{"formula": "ScAgSSe", "sg": "No. 160", "xc": "PBEsol", "volume per atom [A^3/atom]": 21.5}
{"formula": "AuNO2F6", "sg": "No. 10", "case": "pressure: 2 GPa", "xc": "SevenNet-0+D3(BJ) (machine-learned potential)", "volume per atom [A^3/atom]": 13.2}
{"formula": "ordered Si0.5Ge0.25Sn0.25", "sg": "No. 42", "case": "uniaxially strained by +0.5% along [001]", "xc": "r²SCAN", "volume per atom [A^3/atom]": 25.4}
{"formula": "MoNiAl", "sg": "No. 187", "xc": "r²SCAN", "remark": "doubtful", "volume per atom [A^3/atom]": 13.6}
{"formula": "Tl3TeBr", "sg": "No. 12", "xc": "SevenNet-l3i5 (machine-learned potential)", "volume per atom [A^3/atom]": 38.7}
{"formula": "V4Mo", "sg": "No. 166", "xc": "PBEsol", "volume per atom [A^3/atom]": 13.4}
{"formula": "Ba2MgF6", "sg": "No. 139", "case": "+1.5% isotropic strain within the (001) plane", "xc": "PBEsol+D3", "volume per atom [A^3/atom]": 14.7}
{"formula": "TaNb2W2Mo", "sg": "No. 65", "xc": "HSE06", "volume per atom [A^3/atom]": 16.6}
{"formula": "CaCuSi3", "sg": "No. 107", "xc": "HSE06", "volume per atom [A^3/atom]": 17.1}
{"formula": "RbK2AgO2", "sg": "No. 139", "xc": "PET-OMat-S (machine-learned potential)", "volume per atom [A^3/atom]": 24.2}
{"formula": "Hf2B", "sg": "No. 166", "xc": "r²SCAN+rVV10+SOC", "volume per atom [A^3/atom]": 16.0}
{"formula": "Pd3Cu2In", "sg": "No. 187", "xc": "r²SCAN", "volume per atom [A^3/atom]": 15.1}
{"formula": "Sc2CuAg2", "sg": "I4/mmm", "xc": "PET-OMat-S (machine-learned potential)", "volume per atom [A^3/atom]": 18.4}
{"formula": "BeCu2SnTe4", "sg": "I-42m", "xc": "HSE06", "volume per atom [A^3/atom]": 27.1}
{"formula": "C6Br4O6Ru2", "sg": "No. 12", "case": "pressure: 2 GPa", "xc": "r²SCAN+D3(BJ)", "volume per atom [A^3/atom]": 17.3}
{"formula": "Ca2PI", "sg": "No. 164", "xc": "r²SCAN", "volume per atom [A^3/atom]": 30.7, "expt.": "Ca2PI (R-3m): volume 29.75 Å³/atom (diffraction)"}
{"formula": "MnNi", "sg": "No. 187", "xc": "r²SCAN", "remark": "not the ground state; doubtful", "volume per atom [A^3/atom]": 10.4, "expt.": "MnNi (P4/mmm): volume 11.89 Å³/atom (diffraction)"}
{"formula": "La4Ga4O4Se3S5", "sg": "No. 6", "xc": "r²SCAN", "volume per atom [A^3/atom]": 19.3}
{"formula": "CuGa2AsTe2", "sg": "No. 119", "xc": "HISS", "volume per atom [A^3/atom]": 25.5}
{"formula": "CdSiO3", "sg": "No. 148", "xc": "LDA", "volume per atom [A^3/atom]": 10.1, "expt.": "CdSiO3 (P21/c): volume 12.62 Å³/atom (293 K, diffraction)"}
{"formula": "Au2CuAl", "sg": "No. 123", "xc": "r²SCAN-L", "volume per atom [A^3/atom]": 15.5}
{"formula": "Ni3PdO4", "sg": "No. 69", "xc": "PET-OMAD-S (machine-learned potential)", "volume per atom [A^3/atom]": 10.2}
{"formula": "CoPt3", "sg": "No. 12", "case": "+2.4% isotropic strain within the (001) plane", "xc": "MEAM (force field)", "volume per atom [A^3/atom]": 14.6, "expt.": "unstrained CoPt3 (Pm-3m): volume 14.06 Å³/atom (diffraction)"}
{"formula": "2H-BaNiO3", "case": "+1% isotropic strain within the (0001) plane", "xc": "PBEsol", "volume per atom [A^3/atom]": 13.1, "expt.": "unstrained BaNiO3 (P63/mmc): volume 13.20 Å³/atom (diffraction)"}
{"formula": "BaMg2O3", "sg": "Immm", "case": "at 4 GPa", "xc": "WC", "volume per atom [A^3/atom]": 12.9}
{"formula": "SrZrN2", "sg": "No. 166", "case": "+3.6% isotropic strain within the (0001) plane", "xc": "MACE-MPA-0 (machine-learned potential)", "volume per atom [A^3/atom]": 15.6}
{"formula": "InGaPAs", "sg": "R3m", "case": "-3% biaxial strain in the (0001) plane", "xc": "r²SCAN", "volume per atom [A^3/atom]": 23.2}
{"formula": "Zn6SeTe5", "sg": "No. 156", "xc": "LDA", "volume per atom [A^3/atom]": 26.4}
{"formula": "Sr2SH2", "sg": "No. 164", "xc": "AM05", "volume per atom [A^3/atom]": 20.7}
{"formula": "InGaAl2Sb4", "sg": "No. 8", "xc": "HSE06", "volume per atom [A^3/atom]": 30.6}
{"formula": "ZnHg4Se5", "sg": "I-4", "xc": "HSE06", "volume per atom [A^3/atom]": 28.0}
{"formula": "TaAu3", "sg": "P63/mmc", "xc": "LAK", "volume per atom [A^3/atom]": 18.5}